DFT results

When Pb substituting for Ba in BaZrO3 [Imma] (1 in 8) is calculated with optB86b-vdW (remark: doubtful: it includes the strain energy of another functional's geometry), the ΔE_sub is 4.37 eV.
When the Sc2ZrN3(10-10) surface [P-3m1, No. 164] (5.5 Å slab) is calculated with HSE06, the work function Φ is 3.73 eV.
We ran AM05 on a V_{Mo}^× center in RbLaMo2O8 [P4/nnc, No. 126] (simulation box of 24 atoms) and found that its theoretical gap between the highest occupied and lowest unoccupied levels is 0.133 eV.
When a (010)-oriented film of HCdOF (~11 Å thick, indexed on the ordered crystal's axes, outermost F replaced by Cl) is calculated with r²SCAN, the VBM depth below vacuum is 7.67 eV.
We ran r²SCAN+D3(BJ) on a V_{Mg}^× center in MgSe2 [Pnnm, No. 58] (simulation box of 24 atoms) (remark: doubtful) and found that its total spin moment m_s of the cell is 0.436 μ_B and its highest spin moment of any atom is 0.046 μ_B.
When the Ti3VC2P2(11-20) surface [P3m1, No. 156] (7.8 Å slab) is calculated with GGA-PBEsol, the surface energy per unit area is 2.63 J/m2.
We ran HSE06 on a Sb_{Cu} center (site 1 of 2) in Cu3AsS4 [Pmn21, No. 31] (sublattice concentration 1/12) and found that its theoretical widest band gap in the vicinity of the Fermi level is 1.299 eV and its theoretical gap between the highest occupied and lowest unoccupied levels is 1.299 eV. Measurements on undoped Cu3AsS4 (Pmn21) find a band gap of 1.28 eV (powder, diffuse reflectance absorption edge).
When the Au3Ag2In2(001) surface [C2/m, No. 12] (13.2 Å slab) is calculated with r²SCAN, the work function Φ is 4.02 eV.
We ran GGA-PBEsol on a V_{Co}^× center (9-fold site) in Hf2Co12Si7 [P-6, No. 174] (simulation box of 42 atoms) (remark: doubtful: the moment doesn't fit the electron count, so bands are partly filled on this k-mesh) and found that its total spin moment m_s of the cell is 0.868 μ_B and its highest spin moment of any atom is 0.122 μ_B.
We ran HSE06 on the CrSi2-type NbGe2(0001) surface (11.3 Å slab) (remark: doubtful: it includes the strain energy of another functional's geometry) and found that its surface energy per unit area is 2.05 J/m2.
When an As_{S} center (site 2 of 4) in Ag2ZnSiS4 [Pc, No. 7] (sublattice concentration 1/16) is calculated with r²SCAN+D3(BJ), the total spin moment m_s of the cell is 1 μ_B and the highest spin moment of any atom is 0.270 μ_B.
We ran HSE06 on a vanadium atom occupying a Cu lattice site in L12 AuCu3 (sublattice concentration 1/24) (remark: doubtful) and found that its total spin moment m_s of the cell is 3.563 μ_B.
We ran BEEF-vdW on a neutral Pt-on-Ti antisite in TiPt2S2Se4 [P-3m1] (36-atom cell) (remark: doubtful: it relaxed to a cell whose proportions differ from the given one's by over 8%) and found that its density of states within about 0.4 eV of the Fermi energy is 0.369 states/eV per atom.
We ran MACE-MPA-0 (machine-learned potential) on a V_{Sn}^× center (site 1 of 3) in TiSn3NbS10 [P3m1, No. 156] (45-atom cell, chemical potentials of the pure elements) (remark: doubtful: it includes the strain energy of another functional's geometry) and found that its formation energy E_f is 5.54 eV.
When a neutral H interstitial in SrLa2Ag2Al7 [C2/m] (36-atom cell) is calculated with r²SCAN, the maximum displacement of a host atom from its unrelaxed position is 0.095 Å.
We ran HISS on the CaPtGa(11-20) surface [P-6m2, No. 187] (4.3 Å slab) (remark: doubtful) and found that its density of states within about 0.2 eV of the Fermi energy is 0.456 states/eV per atom.
When InSnBi [P3m1, No. 156] is calculated with HSE06, the density of states within about 0.4 eV of the Fermi energy is 0.385 states/eV per atom.
When In2Al2P3As [P3m1] is calculated with r²SCAN+D3(BJ), the theoretical widest band gap in the vicinity of the Fermi level is 1.805 eV and the theoretical gap between the highest occupied and lowest unoccupied levels is 1.805 eV.
We ran N12 on a Ga_{Nb} center in LaNbO4 [I41/a, No. 88] (sublattice concentration 1/8) and found that its total spin moment m_s of the cell is 2.004 μ_B and its highest spin moment of any atom is 0.330 μ_B.
When a V_{Ti}^× center (8-fold site) in Ti2Ge [P4/nmm, No. 129] (Ti-rich limit, 24-atom supercell) is calculated with TM (remark: doubtful: it includes the strain energy of another functional's geometry), the formation energy E_f is 1.81 eV.
When a Zr_{Sc} center in Sc2NbSi2 [P4/mbm, No. 127] (sublattice concentration 1/12) is calculated with HSE06, the ΔE_sub is -0.52 eV.
When Ni2PdCd4 [I4/mmm, No. 139] is calculated with r²SCAN, the theoretical density is 9.791 g/cm3, the mean nearest-neighbour (NN) spacing is 2.707 Å, the unit cell dimension a is 3.017 Å, the unit-cell parameter c is 25.10 Å, the average distance from Pd to its 12 nearest neighbors is 2.888 Å and the average distance from Ni to its 12 nearest neighbors is 2.799 Å.
When SbSe2 [C2/m, No. 12] is calculated with rVV10, the enthalpy of formation is -0.20 eV/atom.
When the YbPt3(111) surface [Pm-3m, No. 221] (7.0 Å slab) is calculated with PET-OMat-S (machine-learned potential), the surface energy per unit area is 1.48 J/m2.